monoclinic ZrTi3O8 in P2/m, No. 10, -3% biaxial strain parallel to (010) by GW (G0W0 from PBE) => theoretical min. direct gap 3.528 eV
orthorhombic Ca3AsSb in Pmm2, No. 25, biaxially strained by +2% in the (001) plane, cell otherwise fixed by vdW-DF-cx => theoretical min. direct gap 0.791 eV
rhombohedral LuYAl2O6 in R32, No. 155 by MACE-MPA-0 (machine-learned potential) => enthalpy of formation -3.45 eV per atom
rhombohedral In2GaAlAs4 in R3m, No. 160 by DFT (r2SCAN) => enthalpy of formation -0.44 eV per atom
KAgTe in P4/nmm, +1.5% uniaxial strain along [100], other dimensions held by RPBE => theoretical band gap 0.95 eV
HfPtTe4 in P2/m by SCAN => density of electronic states g(E) within roughly 0.2 eV on either side of the Fermi level 0.300 states/eV per atom
orthorhombic nickel monosilicide in Pmmn, No. 59, +2.4% [010] uniaxial strain by RPBE => V/N 12.0 Å3/atom; vs expt.: unstrained NiSi (Pnma): volume 12.15 Å³/atom (diffraction)
monoclinic Ir2PtNiSi4 in Pm, No. 6, biaxially strained by -2.4% in the (100) plane, cell otherwise fixed by PET-OMAD-S (machine-learned potential) => total energy per atom referenced to zero strain 23.84 meV atom⁻¹, avg. in-plane stress (+ = tension) -12.18 GPa